In the lab, GeSe (Pnma) shows a formation enthalpy of -50.3 kJ/mol (298.15 K, fluorine combustion calorimetry). rock-salt germanium monoselenide in Fm-3m was studied in GGA-PBE, where its heat of formation equals -0.21 eV/atom.
Within SevenNet-l3i5 (machine-learned potential), PbHfO2S in P4/mmm (pressurized to 3 GPa) is found to have a volume per atom of 17.1 A^3/atom.
Au3InSn in P2/m was studied in GGA-PBEsol, where its volume per atom equals 21.2 A^3/atom.
rock-salt CsF in Fm-3m (+3% biaxial strain in the (001) plane) was studied in GGA-PBEsol, where its strain-induced change in total energy equals 6.406 meV/atom and its mean biaxial stress (tension positive) equals 1.358 GPa.
Sb4As3I3 in Cm (uniaxial strain ∥ [001]: +1.5%) was studied in PBE+D3(BJ), where its maximum first-shell I–neighbour separation r_max equals 3.598 Å and its mean transverse normal strain equals -0.666 %.
BiSbSe3 in R3m (pressurized to 2 GPa) was studied in r2SCAN meta-GGA, where its ΔV/V equals -4.570 %.
Within PBE+U, Sr4V2Fe7O17 in C2 is found to have a net magnetization of 0.27 Bohr magnetons per atom.
In the lab, unstrained Si (phase not stated) shows a hole mass of 0.16 m_e (smallest effective mass). Within vdW-DF-C09, open-framework silicon (Si24) in Cmcm (uniaxial strain ∥ [010]: -2.4%) is found to have a harmonic average of the effective mass of holes over crystal directions of 0.294 m₀.
CoNiCu2 in Pmm2 was studied in EAM (force field), where its Hill-averaged shear modulus G_H equals 63.22 GPa, its Hill-averaged Young's modulus equals 163.6 GPa, its polycrystalline Poisson's ratio ν (Hill average) equals 0.294, its speed of sound (longitudinal, polycrystalline) equals 4.954 km s⁻¹, its polycrystalline shear wave velocity equals 2.675 km s⁻¹ and its θ_D from elastic constants equals 393.8 K.
Within optB88-vdW, TaVMo in P3m1 (remark: without LO-TO splitting) is found to have a highest phonon wavenumber at q = 0 (without LO–TO splitting) of 220 cm-1.
Within PET-OMat-S (machine-learned potential), Na4Mg2SeS3 in Fmm2 (uniaxial strain ∥ [010]: +1.5%) is found to have a volume per atom of 26.3 A^3/atom.
KLiTaNbO6 in R3 was studied in revTPSS, where its harmonic average of the effective mass of holes over crystal directions equals 1.761 m₀.
Experiment gives unstrained AlAs (F-43m) a volume of 22.67 Å³/atom (diffraction). cubic aluminum arsenide (biaxially strained by -1.6% in the (110) plane) was studied in GFN1-xTB (tight binding), where its volume per atom equals 21.3 A^3/atom.
Within GGA-PBE, FeCoNi2B2 in Fmm2 is found to have a volume per atom of 8.9 A^3/atom.
In experiments on SnO2 (P42/mnm), the volume is 11.91 Å³/atom (diffraction). Within GGA-PBEsol, rutile stannic oxide is found to have a volume per atom of 12.1 A^3/atom.
Within GGA-PBE, Ba3DyCrS6 in R-3c is found to have a heat of formation of -2.13 eV/atom.
Within MACE-MPA-0 (machine-learned potential), Ag2CoBi in Fm-3m is found to have a lowest Γ-point phonon frequency excluding acoustic modes (imaginary reported as negative) of 39.89 cm-1.
alpha-quartz silicon dioxide was studied in r2SCAN meta-GGA (remark: doubtful: it includes the strain energy of another functional's geometry), where its ΔE (vs. Fddd phase) equals -13.28 meV/atom.
In experiments on TbNi2B2C (I4/mmm), the volume is 10.96 Å³/atom (diffraction). TbNi2B2C in I4/mmm was studied in GGA-PBEsol, where its volume per atom equals 10.5 A^3/atom.
Within r2SCAN meta-GGA, BiRuFe2O6 in R3 (pressurized to 5 GPa) (remark: not the ground state) is found to have a net magnetization of 0.70 Bohr magnetons per atom.
MgZn2O3 in P-3m1 (pressurized to 9 GPa) was studied in PBE+D4, where its static dielectric constant equals 16.4.
Ba2HfPbO6 in P4/mmm was studied in GGA-PBEsol, where its conduction-band effective mass equals 0.19 m₀.
Within SevenNet-l3i5 (machine-learned potential), RhCoPt2 in C2/m is found to have a heat of formation of -0.02 eV/atom.
Pd4V2Si3 in Amm2 was studied in r2SCAN meta-GGA, where its volume per atom equals 14.0 A^3/atom.